We ran DFT (PBEsol) on HgNa₄P₂ in R-3m (+1.5% axial strain in the [0001] direction) and found that its length of lattice vector a is 4.957 Å, its unit-cell edge length c is 25.77 Å, its calculated density is 3.219 g/cc, its mean nearest-neighbour (NN) spacing is 2.702 Å, its smallest first-neighbour distance of mercury is 2.395 Å and its distance from mercury to the furthest atom in its first coordination sphere is 2.395 Å. In experiments on unstrained HgNa4P2 (R-3m), a = 5.008 Å (single crystal, single-crystal X-ray diffraction). We ran HSE06 hybrid DFT on CoIrMo₄TaW in Pmm2 and found that its net spin moment is 0.41 μ_B/atom. We ran r2SCAN meta-GGA on AuSnSb in P213 (+3% biaxial strain in the (001) plane) and found that its calculated energy band gap is 0.00 eV. When Al₂Au₂Mg₂Sr in R-3m is calculated with rSCAN (remark: doubtful: it includes the strain energy of another functional's geometry), the formation energy from the elements is -0.50 eV atom⁻¹.